anatase titanium(IV) oxide (I41/amd, no. 141) | r2SCAN | volume: 11.5 Å³ per atom [observed: volume = 11.36 Å³/atom (diffraction)]
elemental sulfur (P21/c, no. 14), under 8 GPa | PET-OMat-S+D3(BJ) (machine-learned potential) | volume: 17.9 Å³ per atom [observed: S (P21/c) at ambient pressure: volume = 26.50 Å³/atom (diffraction)]
LuFe10P2 (P4/nmm, no. 129) | PBE | volume: 12.1 Å³ per atom
LaHfBiO6 (P312, no. 149) | PBEsol | volume: 14.9 Å³ per atom
magnesium titanium trioxide (P4mm, no. 99) | r2SCAN+D3(BJ) | volume: 12.2 Å³ per atom [observed: MgTiO3 (R-3): volume = 10.25 Å³/atom (diffraction)]
Ni10SnSiSe4 (Cmmm), -2.4% uniaxial strain along [001] | r2SCAN+rVV10 | volume: 14.5 Å³ per atom
Ru9Mo (P-6m2, no. 187) | SevenNet-0 (machine-learned potential) | volume: 14.2 Å³ per atom
PtSeBr (C2/m, no. 12) | r2SCAN+rVV10 | volume: 25.1 Å³ per atom
Pb3BiO6 (R-3, no. 148) | PBEsol | volume: 15.8 Å³ per atom
Ca2MgTl4Al2 (P1, no. 1) | PBEsol | volume: 24.7 Å³ per atom
C22H14N2 (P21/c, no. 14), under 4 GPa | rVV10 | volume: 7.9 Å³ per atom [observed: C22H14N2 (P21/c) at ambient pressure: volume = 9.59 Å³/atom (293 K, diffraction)]
Ba2Pb4HfO8 (I4/mmm, no. 139), under 6 GPa | PBEsol | volume: 17.6 Å³ per atom
C3H3ClN2O3 (P21/m, no. 11) | HSE06+D3 | volume: 11.7 Å³ per atom
C2H4N2Se2 (P21/c, no. 14) | r2SCAN+D3(BJ) | volume: 13.5 Å³ per atom
MoZn (I4/mmm, no. 139), biaxial ε∥ = +1%, (100) plane | PBEsol | volume: 14.7 Å³ per atom
Li2InGaSe2Te2 (Fmm2) | PBEsol | volume: 27.2 Å³ per atom
CuRh5Al9 (R3, no. 146), under 6 GPa | PBEsol | volume: 14.6 Å³ per atom
Ba2ZnO3 (Immm) | HSE06 | volume: 17.5 Å³ per atom [observed: Ba2ZnO3 (C2/c): volume = 17.36 Å³/atom (diffraction)]
RbTaBr6 (R-3m, no. 166) | HSE06 | volume: 38.1 Å³ per atom
Sc2Mn2Ga2C (C2/m, no. 12), under 5 GPa | PBEsol | volume: 13.7 Å³ per atom
MoPt3Cu2 (P4/mmm), -1% biaxial strain in the (001) plane | PET-OMAD-S (machine-learned potential) | volume: 13.7 Å³ per atom
Sc2SiSe (Cmcm) | SOGGA11 | volume: 19.8 Å³ per atom
FeAg3 (Pm-3m, no. 221) | PET-OMat-S (machine-learned potential) (remark: not the ground state) | volume: 16.7 Å³ per atom
Y3TiSn2N2 (P3m1, no. 156) | PET-OMat-S (machine-learned potential) | volume: 19.1 Å³ per atom
ZrPo (P63/mmc, no. 194), +0.5% [1-100] uniaxial strain | PBEsol+SOC | volume: 25.2 Å³ per atom [observed: unstrained ZrPo (P63/mmc): volume = 24.30 Å³/atom (diffraction)]
GeH3Cl (Cmc21), at 4 GPa | PET-OMAD-S+D3(BJ) (machine-learned potential) | volume: 11.6 Å³ per atom
C12H12Cl4N2Ni (P-1, no. 2) | r2SCAN+D3(BJ) | volume: 11.1 Å³ per atom
cadmium metasilicate (R-3, no. 148) | HSE06 | volume: 10.4 Å³ per atom [observed: CdSiO3 (P21/c): volume = 12.62 Å³/atom (293 K, diffraction)]
Cu4Ag2PdIn3Sn2 (Pm), +1% uniaxial strain along [001] | PET-MAD-S 1.6 (machine-learned potential) | volume: 19.5 Å³ per atom
Mg2LaPt (Cmcm, no. 63) | r2SCAN | volume: 23.5 Å³ per atom
TiPtS3Te (P3m1, no. 156) | r2SCAN+rVV10 | volume: 21.2 Å³ per atom
hexagonal SrNiO3 (P63/mmc), -3% uniaxial strain along [1-100] | HSE06 | volume: 11.7 Å³ per atom